DFT results

ScInO3 [R3c, #161], +1.2% isotropic strain within the (0001) plane / PET-MAD-S 1.6 (machine-learned potential) / V/N 12.4 Å³/atom
Ti2NbN3 [I4/mmm, #139] / DFT (LDA) / DOS near EF (about ±0.2 eV) 0.413 states/eV per atom
ordered InSe0.5S0.5, atomically thin sheet / HSE06@PBE / computed min. direct gap 2.341 eV
Ni3AgAl4 [Cmmm, #65] / DFT-PBEsol / V/N 12.7 Å³/atom
tungsten mononitride [P6_3/mmc, #194] / DFT-PBE / V/N 10.2 Å³/atom; vs experimental value: WN (P-6m2): volume = 10.23 Å³/atom (diffraction)
ordered W0.75Mo0.25Te2 [P-6m2, #187], +3% isotropic strain within the (0001) plane / vdW-DF-cx / computed band gap Eg 0.44 eV
HfZr3CN3 [Amm2, #38], under uniaxial strain of -1.2% in the [001] direction / DFT-PBEsol / maximum distance from N to its first-shell neighbors 2.317 angstrom / average strain perpendicular to the loading direction 0.189 %
TiCoGe [P-62m, #189], +1.5% isotropic strain within the (0001) plane / DFT-PBEsol / DOS near EF (about ±0.2 eV) 0.958 states/eV per atom / spin polarization near the Fermi level 4.87 % / maximum site-projected spin moment 0.178 μB
BaAlSi [P-6m2, #187] / DFT (r2SCAN) / formation enthalpy -0.47 eV per atom
LaPd2Ge2 [I4/mmm], on the lattice of CaPd2Ge2 / DFT-PBEsol / computed band gap Eg 0.00 eV; vs experimental value: unstrained LaPd2Ge2 (I4/mmm): band gap = 0 eV (a metal, no gap)
Cu4PdNiSn2 [Pmm2] / DFT (LDA) (remark: doubtful: it includes the strain energy of another functional's geometry) / formation enthalpy -0.14 eV per atom
Mg3NCl3 [Pm-3m] / DFT (r2SCAN) (remark: doubtful) / hole eff. mass (directional harmonic avg.) 0.731 m_e
Co3Cu2 [P-3m1, #164] / DFT (r2SCAN) / DOS near EF (about ±0.2 eV) 0.548 states/eV per atom / spin polarization near the Fermi level -49.56 % / maximum site-projected spin moment 1.785 μB
Mo2SSeTe2 [Cm] / DFT (LDA) (remark: doubtful: the k-points may have missed a band edge, or a crossing of bands) / electron effective mass m* 0.76 m_e
InAl3C3 [P-6m2, #187], under uniaxial strain of +0.5% in the [0001] direction / DFT (r2SCAN) / DOS near EF (about ±0.2 eV) 0.218 states/eV per atom
Rb2CaH4 [I4/mmm, #139], -3% biaxial strain parallel to (110), zero out-of-plane strain / mBJ / computed band gap Eg 5.30 eV